Computed values

PBEsol gives NaBi2TaO6 [R3] (R3 configuration, 50% heteroatomic pairs) a ΔE_f of -1.95 eV/atom.

PET-OMat-S (machine-learned potential) gives K2SnBrI3 [I4mm] a V/N of 49.0 Å³ per atom.

rev-vdW-DF2 gives TaSn3S4Te4 [Pm] (constrained to the TaMo3S4Te4 lattice) a mean density of states in a window of roughly ±0.4 eV centred on E_F of 0.482 states/eV per atom.

HSE06 predicts that NaEuAg2Cu2Ge4 [C222] has a calculated E_gap of 0.00 eV.

PBEsol predicts that Pt6Cu2Zn [Fmmm] has a V/N of 14.0 Å³ per atom.

vdW-DF3-opt1 gives ordered YTe0.5S0.5 [R-3m] a V/N of 24.3 Å³ per atom.

PBEsol predicts that Cr5Ni3 [Cmmm] has a V/N of 10.8 Å³ per atom.

PBEsol predicts that ScInO3 [Pmn21] has a V/N of 11.0 Å³ per atom.

SCAN gives TaNbMoS6 [Cm] (remark: doubtful: it includes the strain energy of another functional's geometry) a ΔE_f of -1.07 eV/atom.

r2SCAN+D3(BJ) gives C6H3F3 [C2/c] (P = 1 GPa) a V/N of 9.9 Å³ per atom. Measurements on C6H3F3 (C2/c) at ambient pressure find a volume of 11.65 Å³/atom (233 K, diffraction).

HSE03 gives ordered Hf0.5Zr0.5Pd3 [P4/mmm] a calculated E_gap of 0.00 eV.

PBEsol predicts that CoCu2 [P-3m1] ((0001) in-plane biaxial strain of -1.5%) has a mean density of states in a window of roughly ±0.2 eV centred on E_F of 0.758 states/eV per atom, a Fermi-surface average of v_F of 3.980 10⁵ m/s, a spin polarisation of the electronic states near the Fermi level of -52.44 %, a highest spin moment of any atom of 1.461 Bohr magnetons, a magnetocrystalline anisotropy energy (positive for an easy axis) of 0.013 meV per atom and a magnetocrystalline anisotropy energy per unit volume (positive values favor an easy axis) of 0.190 MJ/m³.

PBEsol predicts that CdMnOS [Pmmn] (parallel spins) has a net spin moment of 1.07 μB per atom.

B3PW91 gives alpha-Ga2O3 a calculated lowest direct bandgap of 5.079 eV. Experimentally, it has a smallest direct gap of 5.3 eV (α (corundum)).

HSE06 predicts that HfTiN [P4/nmm] (on the lattice of HfCrN) has a mean density of states in a window of roughly ±0.2 eV centred on E_F of 0.456 states/eV per atom, an elastic stiffness c11 of 493.0 GPa, an elastic stiffness c12 of 349.3 GPa, an elastic stiffness c13 of 248.5 GPa and an elastic stiffness c44 of 171.2 GPa.

SevenNet-l3i5 (machine-learned potential) gives Ba2SnWS6 [Pmn21] (remark: doubtful: it relaxed to a cell whose proportions differ from the given one's by over 8%) a V/N of 25.6 Å³ per atom.

vdW-DF-cx predicts that antiperovskite Sc3InN [Pm-3m] (+1.5% uniaxial strain along [001]) has a V/N of 17.6 Å³ per atom. Experimentally, unstrained Sc3InN (Pm-3m) has a volume of 17.60 Å³/atom (diffraction).

HSE06 predicts that BaSBr [C2/m] has a calculated lowest direct bandgap of 3.047 eV.

PET-MAD-S 1.6 (machine-learned potential) predicts that Ag5F4I [I4/m] ((001) in-plane biaxial strain of +0.75%) has a V/N of 17.5 Å³ per atom.

vdW-DF predicts that TiZrSnS6 [R-3] (R-3 configuration, 0% heteroatomic pairs) has a calculated E_gap of 0.43 eV.

r2SCAN gives Ga2TeSe2 [P1] ((001) in-plane biaxial strain of +2.4%, no out-of-plane cell relaxation) a hole effective mass (harmonic mean over directions) of 0.399 mₑ, an energy difference ΔE with respect to the unstrained lattice of 6.552 meV per atom and an average in-plane stress (tensile positive) of 1.589 GPa.

r2SCAN predicts that C26H12Br4FeO2S12 [C2/c] ((001) in-plane biaxial strain of +2%, no out-of-plane cell relaxation) has a net spin moment of 0.09 μB per atom.

GAM predicts that PdNi6Sn4 [P3m1] (remark: doubtful: it includes the strain energy of another functional's geometry) has a ΔE_f of -0.25 eV/atom.

PET-OMat-S (machine-learned potential) gives Cs2PbClI3 [Immm] a V/N of 51.7 Å³ per atom.